DFT-r2SCAN run on CsLiMgS2 (space group I-4m2, No. 119) finished: lattice constant a = 4.190 Å, lattice constant c = 14.15 Å, density = 3.051 g/cm³, mean distance to the nearest neighbour = 2.711 Å
DFT-PBEsol run on Ga3NAs2 (space group P3m1, No. 156), at 1.5 GPa finished: lattice constant a = 3.719 Å, lattice constant c = 9.214 Å, density = 5.613 g/cm³, mean distance to the nearest neighbour = 2.191 Å, shortest distance from As to its first shell of neighbours = 2.351 Å, longest distance from As to its first shell of neighbours = 2.437 Å
HSE06+D3 run on CaAgSeCl (space group R-3m, No. 166), biaxially strained by +1.5% in the (0001) plane finished: lattice constant a = 4.336 Å, lattice constant c = 36.64 Å, density = 4.381 g/cm³, mean distance to the nearest neighbour = 2.764 Å, shortest distance from Se to its first shell of neighbours = 2.734 Å, longest distance from Se to its first shell of neighbours = 2.981 Å
DFT-r2SCAN run on Ag8Al (space group I4/mmm, No. 139), biaxially strained by +3% in the (110) plane finished: lattice constant a = 8.572 Å, lattice constant c = 4.226 Å, density = 9.547 g/cm³, mean distance to the nearest neighbour = 2.822 Å, shortest distance from Al to its first shell of neighbours = 2.828 Å, longest distance from Al to its first shell of neighbours = 2.969 Å
r2SCAN+D3(BJ) run on 2H-tungsten diselenide, biaxially strained by +0.75% in the (0001) plane finished: lattice constant a = 3.324 Å, lattice constant c = 13.03 Å, density = 9.102 g/cm³, mean distance to the nearest neighbour = 2.535 Å, shortest distance from Se to its first shell of neighbours = 2.535 Å, longest distance from Se to its first shell of neighbours = 2.535 Å [measured: unstrained WSe2 (hexagonal, P63/mmc): a = 3.29, c = 12.95 Å, density = 9 g/cm³]
DFT-r2SCAN run on ZnZr3O (space group Pm-3m) finished: lattice constant a = 4.415 Å, density = 6.850 g/cm³, mean distance to the nearest neighbour = 2.390 Å, mean distance from Zn to its 12 nearest neighbours = 3.122 Å
DFT-r2SCAN run on GaBP2 (space group P-4m2), at 8 GPa finished: lattice constant a = 3.414 Å, lattice constant c = 5.058 Å, density = 4.014 g/cm³, mean distance to the nearest neighbour = 2.070 Å, shortest distance from P to its first shell of neighbours = 2.009 Å, longest distance from P to its first shell of neighbours = 2.252 Å
DFT-HSE06 run on Ruddlesden-Popper barium orthostannate, uniaxial strain ∥ [001]: +1% finished: lattice constant a = 4.143 Å, lattice constant c = 13.39 Å, density = 6.606 g/cm³, mean distance to the nearest neighbour = 2.243 Å, shortest distance from O to its first shell of neighbours = 2.071 Å, longest distance from O to its first shell of neighbours = 2.072 Å [measured: Ba2SnO4 (I4/mmm): density = 6.4 g/cm³ (nanostructure, experimental, nanocrystalline powder, hydrostatic in toluene); unstrained Ba2SnO4 (I4/mmm): a = 4.141, c = 13.283 Å (powder)]
DFT-r2SCAN run on Nb2NiAl3 (space group R-3m, No. 166) finished: lattice constant a = 5.113 Å, lattice constant c = 11.78 Å, density = 6.079 g/cm³, mean distance to the nearest neighbour = 2.590 Å, mean distance from Nb to its 16 nearest neighbours = 2.972 Å
DFT-r2SCAN run on silicon carbide (SiC) (space group Imm2, No. 44), at 16 GPa finished: lattice constant a = 3.003 Å, lattice constant b = 5.533 Å, lattice constant c = 5.052 Å, density = 3.173 g/cm³, mean distance to the nearest neighbour = 1.712 Å, shortest distance from Si to its first shell of neighbours = 1.836 Å [measured: SiC (phase not stated) at ambient pressure: density = 3160 kg/m³ (293 K, high purity)]
DFT-r2SCAN run on AgAuAl2O4 (space group P-6m2, No. 187), at 10 GPa finished: lattice constant a = 2.835 Å, lattice constant c = 12.11 Å, density = 8.330 g/cm³, mean distance to the nearest neighbour = 1.938 Å, shortest distance from Al to its first shell of neighbours = 1.888 Å, longest distance from Al to its first shell of neighbours = 1.892 Å
r2SCAN+D3(BJ) run on 1T-tin diselenide (space group P-3m1, No. 164) finished: lattice constant a = 3.825 Å, lattice constant c = 6.228 Å, density = 5.822 g/cm³, mean distance to the nearest neighbour = 2.712 Å, shortest distance from Sn to its first shell of neighbours = 2.712 Å, longest distance from Sn to its first shell of neighbours = 2.712 Å [measured: a = 3.83 Å (CdI2-type layered, single crystal, HRTEM), density = 6.01 g/cm³ (trigonal)]
DFT-HSE06 run on rhombohedral BaBiO3 (space group R-3) finished: lattice constant a = 6.175 Å, lattice constant c = 14.93 Å, density = 7.969 g/cm³, mean distance to the nearest neighbour = 2.249 Å, mean distance from Bi to its 6 nearest neighbours = 2.206 Å [measured: a = 6.173, c = 15.015 Å (diffraction); BaBiO3 (orthorhombic): density = 7.88 g/cm³]
DFT-HSE06 run on CsCuO (space group Cmcm, No. 63) finished: lattice constant a = 5.872 Å, lattice constant b = 10.74 Å, lattice constant c = 5.149 Å, density = 4.344 g/cm³, mean distance to the nearest neighbour = 2.228 Å [measured: a = 5.899, b = 10.238, c = 5.086 Å (diffraction, on the paper's own axes)]
r2SCAN+D3(BJ) run on Hf2SnSSe5 (space group Cm, No. 8), uniaxial strain ∥ [010]: +3% finished: lattice constant a = 6.488 Å, lattice constant b = 11.59 Å, lattice constant c = 6.192 Å, density = 6.438 g/cm³, mean distance to the nearest neighbour = 2.625 Å, shortest distance from Hf to its first shell of neighbours = 2.539 Å
r2SCAN+rVV10 run on CoPtSe4 (space group P2/m, No. 10), uniaxial strain ∥ [010]: +1.5% finished: lattice constant a = 4.992 Å, lattice constant b = 3.676 Å, lattice constant c = 6.267 Å, density = 8.229 g/cm³, mean distance to the nearest neighbour = 2.400 Å, shortest distance from Co to its first shell of neighbours = 2.370 Å